First-principles data

crystal & space group & system & functional & computed smallest direct gap [eV] & experimental value \\
\hline
magnesium oxide & No. 225 & under uniaxial strain of -0.8% in the [110] direction & PBE0 & 7.275 & unstrained MgO (Fm-3m): band gap 7.8 eV \\
MgCdZn2O4 & R3m & - & DSH & 2.896 & - \\
NaIn2GaI4 & P2/m & +1.5% uniaxial strain along [001], other dimensions held & TPSSh & 1.989 & - \\
ScAuO$_2$ & No. 166 & - & mBJ & 2.631 & - \\